strontium aluminum oxide (Sr12Al14O33) in P1 by r2SCAN => volume per atom 15.9 Å^3/atom
NaCa7V8O16 in C2/m by HSE06 => volume per atom 11.4 Å^3/atom
molybdenum carbide (Mo27C26) in P-6m2, NSP calculation by r2SCAN => volume per atom 10.5 Å^3/atom
molybdenum nickel silicide (MoNiSi) in Pnma by r2SCAN => volume per atom 12.6 Å^3/atom
Tb16GaP15 in Im-3m by r2SCAN => volume per atom 23.2 Å^3/atom
ScAlO3 perovskite in Pnma by r2SCAN => volume per atom 9.3 Å^3/atom; vs measured: volume 9.30 Å³/atom (diffraction)
BaAgBi in P63/mmc by r2SCAN => volume per atom 33.7 Å^3/atom; vs measured: volume 32.17 Å³/atom (293 K, diffraction)
lithium scandium oxide (LiScO2) in I41/amd by HSE06 => volume per atom 10.1 Å^3/atom
Rb2Zn3S4 in Ibam by r²SCAN+rVV10 => volume per atom 23.4 Å^3/atom
Ti-Mo-Ir compound Ti3MoIr in Cmcm by PBEsol => volume per atom 15.1 Å^3/atom
molybdenum nickel phosphide (MoNiP) in P-62m by r2SCAN => volume per atom 12.1 Å^3/atom; vs measured: volume 12.24 Å³/atom (diffraction)
thallium zinc tin selenide (Tl2ZnSnSe4) in I-42m by HSE06 => volume per atom 28.1 Å^3/atom